{"formula": "hafnium niobium titanium oxide (HfNb2TiO8)", "sg": "Pm", "case": "+1.2% uniaxial strain along [100]", "xc": "DFT-r2SCAN", "cell volume per atom [A^3/atom]": 11.7}
{"formula": "HfSiZr2O8", "sg": "I-42m", "xc": "DFT-PBE", "cell volume per atom [A^3/atom]": 10.9}
{"formula": "GaInAsSb", "sg": "Pmm2", "xc": "DFT-PBE", "cell volume per atom [A^3/atom]": 29.7}
{"formula": "titanium vanadium silicide (TiVSi4)", "sg": "Amm2", "case": "+1.2% biaxial strain in the (001) plane", "xc": "PET-MAD-S 1.6 (machine-learned potential)", "energy relative to the unstrained structure [meV/atom]": 4.359, "average in-plane stress (tensile positive) [GPa]": 4.309}
{"formula": "Ga3PAs2", "sg": "P3m1", "case": "+2.25% shear strain between [0001] and [1-100]", "xc": "GFN1-xTB (tight binding)", "energy relative to the unstrained structure [meV/atom]": 1.025, "τ_shear [GPa]": 0.620}
{"formula": "Sn3GeO8", "sg": "Pmmm", "xc": "SevenNet-0 (machine-learned potential)", "formation energy from the elements [eV per atom]": -1.64}
{"formula": "nickel iridium silicide (NiIrSi2)", "sg": "P21", "case": "at 12 GPa", "xc": "CHGNet 0.3.0 (machine-learned potential)", "remark": "doubtful: it relaxed to a cell whose proportions differ from the given one's by over 8%", "cell volume per atom [A^3/atom]": 12.0}
{"formula": "lanthanum scandium oxide (LaScO3)", "sg": "P21/m", "case": "on the lattice of LaYO3", "xc": "DFT-PBEsol", "electron effective mass [m0]": 2.04}
{"formula": "lead tin hafnium oxide (Pb2SnHfO6)", "sg": "R3m", "xc": "PBE0@PBE", "theoretical electronic band gap [eV]": 5.22}
{"formula": "fcc Ni", "measured": "bulk modulus 190.3 GPa (mean of published measurements)", "xc": "DFT-PBE", "bulk modulus B_0 [GPa]": 203}
{"formula": "Ag2Bi2S3Te3", "sg": "Cm", "xc": "DFT-PBEsol", "formation energy from the elements [eV per atom]": -0.01}
{"formula": "Ru3CoAl6 intermetallic", "sg": "P3m1", "xc": "DFT-PBEsol", "formation energy from the elements [eV per atom]": -0.42}
{"formula": "magnesium cobalt oxide (MgCoO2)", "sg": "Pmn21", "case": "+2% biaxial strain in the (010) plane, other dimensions held", "xc": "DFT-PBEsol", "maximum local spin moment [Bohr magnetons]": 2.365, "average in-plane stress (tensile positive) [GPa]": 5.286}
{"formula": "TiVC2", "sg": "P4/mmm", "xc": "DFT-PBE", "(ρλ)_avg over directions [10⁻¹⁶ Ω m²]": 9.550, "in-plane ρ_0 × λ (⊥ c) [10⁻¹⁶ Ω m²]": 10.40, "c-axis resistivity–mean free path product [10⁻¹⁶ Ω m²]": 8.204, "Voigt-Reuss-Hill Poisson ratio ν_VRH": 0.208, "aggregate compressional wave velocity V_P [km/s]": 10.07, "v_t (polycrystal) [km/s]": 6.116}
{"formula": "V3Nb3CN5", "sg": "Cm", "xc": "DFT-PBEsol", "calculated density [g/cm³]": 7.467, "⟨d_NN⟩ [angstrom]": 2.087, "cell parameter a [angstrom]": 11.67, "b lattice parameter [angstrom]": 2.887, "unit-cell edge length c [angstrom]": 7.291, "∠(a, c) of the conventional cell [degrees]": 111.6}
{"formula": "strontium palladium arsenide (SrPd2As2)", "sg": "P4/nmm", "xc": "SevenNet-l3i5 (machine-learned potential)", "cell volume per atom [A^3/atom]": 20.5}
{"formula": "Ge2SiC", "sg": "Pmm2", "case": "at 12 GPa", "xc": "DFT-PBEsol", "theoretical electronic band gap [eV]": 0.00}
{"formula": "magnesium cadmium zinc oxide (MgCdZnO3)", "sg": "P21", "case": "-1.5% biaxial strain in the (001) plane", "xc": "DFT-r2SCAN", "electron effective mass [m0]": 0.25}
{"formula": "MnFeNi6 intermetallic", "sg": "P4/mmm", "case": "+3.6% biaxial strain in the (110) plane", "xc": "DFT-PBEsol", "near-Fermi-level density of states (DOS, window half-width ≈ 0.2 eV) [states/eV per atom]": 0.764, "near-E_F spin polarization [%]": -40.44, "maximum local spin moment [Bohr magnetons]": 3.310, "energy relative to the unstrained structure [meV/atom]": 34.91, "average in-plane stress (tensile positive) [GPa]": 13.70}
{"formula": "GaBSF4", "sg": "F-43m", "xc": "SevenNet-0 (machine-learned potential)", "elastic stiffness constant C11 [GPa]": 40.07, "elastic stiffness constant C12 [GPa]": 20.20, "elastic stiffness constant C44 [GPa]": -16.48}
{"formula": "ordered Zr0.25Ti0.75O2", "sg": "Cm", "case": "-2% biaxial strain in the (100) plane", "xc": "DFT-PBE", "cell volume per atom [A^3/atom]": 12.6}
{"formula": "silver indium antimonide (Ag3In4Sb)", "sg": "Pm", "case": "+2.25% shear strain between [100] and [010]", "xc": "SevenNet-l3i5 (machine-learned potential)", "energy relative to the unstrained structure [meV/atom]": 0.366, "τ_shear [GPa]": 0.211}
{"formula": "W3MoO12", "sg": "P4", "case": "-2% biaxial strain in the (001) plane", "xc": "PET-OMAD-S (machine-learned potential)", "energy relative to the unstrained structure [meV/atom]": 5.377, "average in-plane stress (tensile positive) [GPa]": -3.428}
{"formula": "ordered In0.25Ga0.75Sb", "sg": "P-4m2", "xc": "PET-OMat-S+D3(BJ) (machine-learned potential)", "elastic stiffness constant C44 [GPa]": 33.74, "Voigt-Reuss-Hill Poisson ratio ν_VRH": 0.276, "H_V (empirical estimate) [GPa]": 3.810, "aggregate compressional wave velocity V_P [km/s]": 3.831, "v_t (polycrystal) [km/s]": 2.131, "Debye temperature (elastic) [K]": 226.7}
{"formula": "SbSe2", "sg": "C2/c", "xc": "DFT-PBEsol", "remark": "doubtful: the gap is so narrow that the bands may be inverted", "directionally averaged hole effective mass (harmonic mean) [m0]": 0.126}
{"formula": "zirconium titanium tungsten silicide (ZrTiWSi6)", "sg": "P2", "case": "+0.75% biaxial strain in the (001) plane", "xc": "PET-OMAD-S (machine-learned potential)", "energy relative to the unstrained structure [meV/atom]": 1.743, "average in-plane stress (tensile positive) [GPa]": 2.598}
{"formula": "rhombohedral SbI3", "measured": "band gap 2.2 eV", "xc": "HSE06@PBE", "theoretical minimum direct energy gap [eV]": 2.578}
{"formula": "wurtzite InAs", "case": "+2.25% shear strain between [1-100] and [11-20]", "xc": "DFT (LDA)", "energy relative to the unstrained structure [meV/atom]": 1.081, "τ_shear [GPa]": 0.589}
{"formula": "ScLa2InO6", "sg": "R3", "xc": "MACE-MPA-0 (machine-learned potential)", "cell volume per atom [A^3/atom]": 14.3}
{"formula": "Tl2Ga2SSe3", "sg": "P3m1", "xc": "PBE+D3(BJ)", "Hill shear modulus [GPa]": 15.11, "VRH Young's modulus [GPa]": 38.37, "elastic stiffness constant C11 [GPa]": 67.46, "elastic stiffness constant C12 [GPa]": 19.67, "elastic stiffness constant C13 [GPa]": 12.01, "elastic stiffness constant C33 [GPa]": 38.88}
{"formula": "ordered Ga0.5Al0.5N", "sg": "P3m1", "case": "+1% biaxial strain in the (11-20) plane", "xc": "HSE06@PBE", "theoretical minimum direct energy gap [eV]": 4.012}
{"formula": "CoAg intermetallic", "sg": "P-6m2", "xc": "PET-OMat-S (machine-learned potential)", "Hill shear modulus [GPa]": 43.21, "VRH Young's modulus [GPa]": 116.2, "elastic stiffness constant C11 [GPa]": 205.7, "elastic stiffness constant C12 [GPa]": 119.2, "elastic stiffness constant C13 [GPa]": 69.20, "elastic stiffness constant C33 [GPa]": 203.1}